formula  space group  system  theory  calculated bandgap energy [eV]  measured
Y2InP  R-3m  (11-20) surface, 3.9 Å film  DFT-PBEsol  0.00  -
Zn3P2O8  P-1  -  hybrid DFT (HSE06)  5.27  -
L21 NbNi2Sn (110)  -  8.7 Å thin film  GAM  0.00  bulk NbNi2Sn (Fm-3m): band gap 0 eV (a metal, no gap)
CaTi2Ga4  I4/mmm  -  DFT-PBEsol  0.00  -
Ta5W4Zn (101)  P4/mmm, No. 123  12.7 Å thin film  hybrid DFT (HSE06)  0.00  -
Ca2PtPd  Fm-3m  (110) surface, 4.9 Å film  HSEsol  0.00  -
CaAlAsO  P6_3mc, No. 186  -  hybrid DFT (HSE06)  2.85  -
MgLa3Al  -  (001) film, about 11 Å thick ({110} on the underlying tetragonal axes)  WC  0.00  -